OsO2 [P42/mnm], +1% biaxial strain in the (001) plane / r2SCAN meta-GGA (remark: without LO-TO splitting) / maximum zone-center phonon frequency (no LO-TO splitting) 699 1/cm; vs experimental value: unstrained OsO2 (P42/mnm): highest zone-centre phonon 725 cm⁻¹ (single crystal, 295 K, Raman)
rock-salt BaSe [Fm-3m], -3% uniaxial strain along [111], other dimensions held / PBE0 / calculated band gap Eg 3.38 eV; vs experimental value: unstrained BaSe (Fm-3m): band gap 3.6 eV
zinc-blende ZnS [F-43m], -3% biaxial strain in the (001) plane / WC / calculated band gap Eg 2.08 eV; vs experimental value: unstrained ZnS (sphalerite, F-43m): band gap 3.54 eV (298 K)
AlB3P4 [P-43m, No. 215] / PET-OMat-S (machine-learned potential) / mixing enthalpy with respect to F-43m BP and F-43m AlP 255.9 meV per atom
BeZnS2 [P3m1, No. 156], +2% uniaxial strain along [0001] / DFT (PBEsol) / wavenumber of the lowest-lying optical phonon at the Brillouin zone centre (negative if imaginary) 109.7 1/cm / direction-averaged lattice contribution to the thermal conductivity at 300 K 29.79 W/m·K / lattice thermal conductivity κ⊥ (normal to c) at 300 K 31.94 W/m·K / phonon thermal conductivity along the c-axis at 300 K 25.48 W/m·K / κl,avg (300 K, no isotope scattering) 32.02 W/m·K
In2PAs [P-4m2, No. 115] / PET-OMAD-S (machine-learned potential) / elastic stiffness c44 37.69 GPa / Poisson's ratio (Voigt–Reuss–Hill average) 0.295 / estimated Vickers hardness (empirical correlation) 4.239 GPa / longitudinal sound speed in the polycrystalline material 4.306 km s⁻¹ / speed of sound (shear waves, polycrystal) 2.323 km s⁻¹ / ΘD (elastic) 258.1 K
W2VN3 [P-6m2, No. 187], on the lattice of Nb2VN3 / RPBE / calculated band gap Eg 0.00 eV
zinc-blende silicon carbide, -0.8% uniaxial strain along [110] / r2SCAN meta-GGA / directionally averaged hole effective mass (harmonic mean) 0.478 m_e / strain-induced change in total energy 0.912 meV per atom / σ (uniaxial, tension positive) -3.955 GPa; vs experimental value: unstrained SiC (3C, F-43m): hole mass 0.45 m_e
Li6BiSb [Pmmn], 2 + 2 superlattice / r2SCAN meta-GGA / calculated band gap Eg 0.91 eV
In3P2Sb [I-4m2, No. 119], on the lattice of In3P2As / HSE06 hybrid DFT / calculated band gap Eg 1.03 eV
B1 lithium chloride / DFT-LDA / compression modulus 41 GPa; vs experimental value: bulk modulus 31.68 GPa (rock salt, 295 K, adiabatic, ultrasonic pulse)
CuIr [P-3m1, No. 164] / DFT (PBEsol) / elastic stiffness c13 146.8 GPa / elastic stiffness c33 395.9 GPa / elastic stiffness c44 74.11 GPa / intraband plasma frequency ωp (isotropic average) 6.358 eV / intraband plasma frequency ωp (E ∥ ab) 6.432 eV / c-axis Drude plasma frequency 6.207 eV
D022 tantalum trialuminide [I4/mmm, No. 139], -1.2% biaxial strain in the (110) plane / PET-OMAD-S (machine-learned potential) / cell volume per atom 15.3 Å³ per atom; vs experimental value: unstrained TaAl3 (I4/mmm): volume 15.75 Å³/atom (293 K, diffraction)
WSiC2 [P3m1, No. 156] / DFT (PBE) / heat of formation 0.28 eV atom⁻¹
L12 ScPt3 [Pm-3m], +3% uniaxial strain along [001] / PET-MAD-S 1.6 (machine-learned potential) / strain-induced change in total energy 7.186 meV per atom / σ (uniaxial, tension positive) 4.923 GPa
rock-salt TiN [Fm-3m], at 4.5 GPa / DFT (PBEsol) / unit cell dimension a 4.184 Å / volumetric mass density 5.612 g/cc / average nearest-neighbour interatomic distance 2.092 Å / shortest Ti–neighbor distance in the first coordination shell 2.092 Å / first-shell Ti bond distance (max.) 2.092 Å / volumetric strain -1.443 %; vs experimental value: TiN (NaCl type (B1), Fm-3m) at ambient pressure: a = 4.225 Å; TiN (face-centred cubic, Fm-3m) at ambient pressure: density 5.4 g/cm³ (298 K)
HfZrC2 [P-6m2, No. 187] / optB88-vdW / cell volume per atom 15.2 Å³ per atom
SrAlGeH [P3m1, No. 156] / DFT (PBEsol) / compression modulus 52 GPa
C15 ZrMo2 [Fd-3m] / PET-OMAD-S (machine-learned potential) / heat of formation -0.12 eV atom⁻¹; vs experimental value: formation enthalpy -17.4 kJ/mol (powder, high-temperature direct synthesis calorimetry)
Zn4Se3O [P-43m, No. 215] / DFT (PBEsol) / cell volume per atom 19.3 Å³ per atom
B2 CaCd / rSCAN (remark: doubtful: it includes the strain energy of another functional's geometry) / heat of formation -0.36 eV atom⁻¹
NbCo2Al [P4/mmm, No. 123] / DFT (PBEsol) / density of states within about 0.2 eV of the Fermi energy 0.717 states/eV per atom / mean carrier speed at the Fermi energy 3.923 10⁵ m/s / Voigt–Reuss–Hill shear modulus 100.2 GPa / E_VRH 259.5 GPa / elastic stiffness c11 341.6 GPa / elastic stiffness c12 129.1 GPa
TiAgMoAl5 [P4/mmm, No. 123] / DFT (PBEsol) / heat of formation -0.24 eV atom⁻¹
B2AsSb [P-4m2, No. 115] / PET-OMAD-S+D3(BJ) (machine-learned potential) / cell volume per atom 15.2 Å³ per atom